Calculated properties

rhombohedral ScBi2Te4 (space group R-3m, no. 166); PET-OMat-S (machine-learned potential) (remark: doubtful: it includes the strain energy of another functional's geometry); formation energy per atom: -0.45 eV atom⁻¹
monoclinic Li4Sc3InTe8 (space group C2/m, no. 12); PBEsol; formation energy per atom: -1.00 eV atom⁻¹
rhombohedral Ag2SnCl6 (space group R-3, no. 148); rev-vdW-DF2; frequency of the lowest Γ-point optical mode (negative values denote imaginary frequencies): 20.01 cm^-1
CsRbK2Cl4 (space group P2/m); DD-RSH-CAM; calculated VBM–CBM gap: 8.58 eV
orthorhombic ordered Ba0.25Sr0.75O2 (space group Pmm2, no. 25), +1.12% shear strain between [001] and [100]; GW (G₀W₀@PBEsol); optical absorption threshold at 10 per micron: 6.753 eV; 589 nm reflectivity: 5.589 %; n(589 nm): 1.619; k at 589 nm: 0.000; n(193 nm): 1.795; k at 193 nm: 0.121
tetragonal MgCo2In (space group P4/mmm, no. 123); MACE-MPA-0 (machine-learned potential); C44: 85.49 GPa; Poisson's ratio νH in the Hill approximation: 0.292; polycrystalline longitudinal sound velocity: 4.841 km s⁻¹; vt (polycrystal): 2.623 km s⁻¹; elastic-constant Debye temperature TD: 356.0 K
cubic HfTa (space group Pm-3m, no. 221), -1.5% biaxial strain in the (001) plane; HSEsol; calculated VBM–CBM gap: 0.00 eV
rhombohedral Co5BiO8 (space group R-3m, no. 166); PBE+U; largest local spin magnetic moment μ_spin: 2.690 μ_B
orthorhombic CsLiFeS2 (space group Cmme, no. 67), spins parallel; WC; net spin moment: 0.80 μB/atom
Ga4AsSb3 (space group I-42m); r2SCAN; volume: 27.2 Å³ per atom
cubic Ba6SnO8 (space group Fm-3m, no. 225), -1.5% biaxial strain in the (001) plane; EV93; calculated smallest direct gap: 1.907 eV
cubic Au4GeSb3 (space group Pm-3m, no. 221); HSE06; volume: 22.3 Å³ per atom
trigonal NaLiSc2S4 (space group P3m1, no. 156); PBEsol; volume: 18.7 Å³ per atom
hexagonal SrAg4Zn (space group P-6m2, no. 187); PBEsol; volume: 20.4 Å³ per atom
tetragonal FeI4 (space group I-42m, no. 121); HSE06+D3(BJ) (remark: doubtful: it relaxed to a cell whose proportions differ from the given one's by over 8%); volume: 35.8 Å³ per atom
L12 Fe3Pt, +4.5% uniaxial strain along [110]; MACE-MPA-0 (machine-learned potential); volume: 13.1 Å³ per atom; vs experimental value: unstrained Fe3Pt (Pm-3m): volume 14.49 Å³/atom (diffraction)